Calculated properties

[HSE] K2Sn2BiAs [Pmc21, No. 26]: atomic volume = 35 A^3/atom
[r²SCAN+D4] sulfur(VI) oxide (SO3) [P21/c, No. 14]: atomic volume = 13 A^3/atom; vs measured: volume 13.78 Å³/atom (diffraction)
[HSE] PbLuCuS3 [Cmcm]: atomic volume = 21 A^3/atom
[HSE] La2SiO4Se [Pbcm, No. 57]: atomic volume = 16 A^3/atom
[r²SCAN] sodium wolframate (Na2WO4) [C2/c, No. 15]: atomic volume = 13 A^3/atom; vs measured: Na2WO4 (Fd-3m): volume 13.59 Å³/atom (298 K, diffraction)
[r²SCAN] NaBaPtH5 [Imm2, No. 44]: atomic volume = 15 A^3/atom
[r²SCAN+rVV10] Sn2OF2 [P21/m, No. 11]: atomic volume = 16 A^3/atom; vs measured: Sn2OF2 (C2/m): volume 18.87 Å³/atom (diffraction)
[r²SCAN+rVV10] ReSeS [P-1]: atomic volume = 20 A^3/atom
[r²SCAN+rVV10] Li3HgBi2 [P4/mmm, No. 123]: atomic volume = 21 A^3/atom
[r²SCAN] LiPdCdIn [F-43m, No. 216]: atomic volume = 17 A^3/atom
[r²SCAN+rVV10] CaGaSiH [P3m1, No. 156]: atomic volume = 17 A^3/atom; vs measured: volume 17.26 Å³/atom (diffraction)
[GGA-PBEsol] Sc3PbC [Pm-3m, No. 221]: atomic volume = 18 A^3/atom
[r²SCAN] RbLiSiO3 [Cc, No. 9]: atomic volume = 14 A^3/atom
[GGA-PBEsol] SrCu2Ga [R-3m]: atomic volume = 20 A^3/atom; vs measured: volume 20.96 Å³/atom (diffraction)
[r²SCAN] La6TeO12 [R-3]: atomic volume = 16 A^3/atom
[r²SCAN] LiYbGa4 [P-6m2, No. 187]: atomic volume = 18 A^3/atom